Calculated properties

Q: What does HSE06 hybrid DFT give for α-gallium oxide ([11̄00] axis strained uniaxially by +4.5%)?
A: The calculated smallest direct gap is 4.492 eV.
As measured, unstrained Ga2O3 (α (corundum), R-3c) has a smallest direct gap of 5.3 eV.

Q: What does PET-MAD-S 1.6+D3(BJ) (machine-learned potential) give for CsH₂P (Cm) (remark: without LO-TO splitting)?
A: The highest zone-center phonon is 2273 cm-1.

Q: What does r2SCAN meta-GGA give for Ba₅PSb₃ (Cmc2₁)?
A: The mean distance from Sb to its nearest neighbour is 3.181 Å.

Q: What does DFT (PBEsol) give for lead titanate (P2₁/m) (biaxially strained by +1.5% in the (100) plane)?
A: The energy relative to the unstrained cell is 1.578 meV/atom and the mean in-plane stress, positive in tension is 1.126 GPa.

Task: estimate the r2SCAN meta-GGA result for As₆Ga₅In (R3) (remark: without LO-TO splitting).
Answer: highest zone-center phonon 266 cm-1

Q: What does r2SCAN meta-GGA give for AlAu₂BaCa (I4̄m2)?
A: The density of states within about 0.2 eV of the Fermi level is 0.622 states/eV per atom, the Drude plasma energy (mean over directions) is 3.641 eV, the Drude plasma energy (in the basal plane) is 3.958 eV, the Drude plasma energy (along c) is 2.908 eV, the resistivity times mean free path, ρλ (mean over directions) is 18.76 10⁻¹⁶ Ω m² and the resistivity times mean free path, ρλ (in the basal plane) is 15.64 10⁻¹⁶ Ω m².

Q: What does HSE12s+SOC give for As₂BaCu₄ (Cmmm) (biaxially strained by -1.2% in the (100) plane)?
A: The calculated band gap is 0.00 eV.

Q: What does SevenNet-0 (machine-learned potential) give for Cd₂MgO₃SZn (Pm) ([010] axis strained uniaxially by +0.8%)?
A: The energy relative to the unstrained cell is 0.234 meV/atom and the uniaxial stress, positive in tension is 0.566 GPa.

Q: What does DD-PBE0 give for Cu4SnSiS6 (Cm) (-3.6% biaxial strain in the (001) plane, other dimensions held)?
A: The calculated band gap is 1.26 eV.
Experimentally, unstrained Cu2Sn0.5Si0.5S3 (alloy, Cc) has a band gap of 1.4 eV.

Q: What does r2SCAN+D3(BJ) give for double perovskite strontium magnesium molybdate (I4/m)?
A: The calculated band gap is 2.58 eV.
When it is measured, the band gap is 2.7 eV (powder, diffuse reflectance).

Q: What does DFT (PBEsol) give for BaCa₃Pd (Pm3̄m)?
A: The formation energy is -0.28 eV/atom.

Q: What does HLE16 give for Ca2AuN (R-3m)?
A: The hole mass (harmonic mean over directions) is 1.607 m_e.

Task: estimate the DFT (PBEsol) result for IrPS (P2₁3) (+3.6% uniaxial deformation along [001], cell otherwise fixed) (remark: without LO-TO splitting).
Answer: highest zone-center phonon 454 cm-1

Task: estimate the HISS result for ordered Sn₀.₅Ge₀.₅ (P6̄m2) ([0001] axis strained uniaxially by +1.5%).
Answer: density of states within about 0.2 eV of the Fermi level 0.009 states/eV per atom

Task: estimate the DD-PBE0 result for CsLiSe (P-6m2) (on the lattice of CsLiS).
Answer: calculated band gap 3.60 eV

Task: estimate the HSE06 hybrid DFT result for Al₃AsNP (Imm2).
Answer: calculated band gap 1.21 eV

Task: estimate the r2SCAN+D3(BJ)-ATM result for Ca₃CdO₄ (Pmmm) (biaxially strained by -0.5% in the (001) plane).
Answer: volume 13.3 Å³/atom

Task: estimate the HSEsol result for InOScYb₂ (P4/mmm).
Answer: volume 20.3 Å³/atom

Task: estimate the r2SCAN+D4 result for CaMgSi2N4 (I-4) (remark: doubtful).
Answer: hole mass (harmonic mean over directions) 1.887 m_e

Q: What does r2SCAN meta-GGA give for Al₅InN₆ (P31m)?
A: The highest zone-centre vibration of the computed cell is 775.0 cm⁻¹.

Q: What does HSE06 hybrid DFT give for hexagonal gadolinium oxide (P3̄m1) (biaxially strained by -1.2% in the (101̄0) plane)?
A: The volume is 14.1 Å³/atom.
When unstrained Gd2O3 (Ia-3) is measured, the volume is 15.70 Å³/atom (diffraction).

Q: What does PET-MAD-S 1.6 (machine-learned potential) give for HfN₄RuZr₂ (P6̄m2)?
A: The formation energy is -1.16 eV/atom.

Q: What does HSE06 hybrid DFT give for Mg5S3SeTe (Imm2) (remark: doubtful)?
A: The hole mass (harmonic mean over directions) is 0.620 m_e.

Task: estimate the optB88-vdW result for S₂TeY₂ (P3̄m1).
Answer: formation energy -2.10 eV/atom

Task: estimate the PET-OMAD-S (machine-learned potential) result for Ti4IrRh3Sb4 (P-43m).
Answer: formation energy -0.83 eV/atom

Task: estimate the DFT-LDA result for In₃S₄Ta (I4̄3m).
Answer: calculated smallest direct gap 1.648 eV

Q: What does HISS give for ordered Sc₀.₅Al₀.₂₅Ga₀.₂₅N (C2/m)?
A: The calculated band gap is 2.94 eV.

Task: estimate the HSE06+D3(BJ) result for Ta2Se (P4/nmm) (+2.4% uniaxial strain along [100]).
Answer: lowest optical phonon at the zone centre (negative if imaginary) 59.66 cm⁻¹

Q: What does rVV10 give for Mg5S3Te2 (I-4m2)?
A: The volume is 27.0 Å³/atom.

Q: What does HSE06 hybrid DFT give for ordered Sc₂Hf₀.₅Ti₀.₅Ir₃ (C2/m) (+1% biaxial strain parallel to (100), zero out-of-plane strain)?
A: The density of states within about 0.4 eV of the Fermi level is 0.258 states/eV per atom, the energy relative to the unstrained cell is 4.633 meV/atom and the mean in-plane stress, positive in tension is 4.500 GPa.

Task: estimate the r2SCAN meta-GGA result for CdHg₂SeTe₂ (Cmc2₁) (remark: doubtful: the gap is so narrow that the bands may be crossed or inverted).
Answer: calculated band gap 0.04 eV

Q: What does PET-OMAD-S (machine-learned potential) give for ordered SnS₀.₂Se₀.₆Te₀.₂ (R3m)?
A: The volume is 26.6 Å³/atom.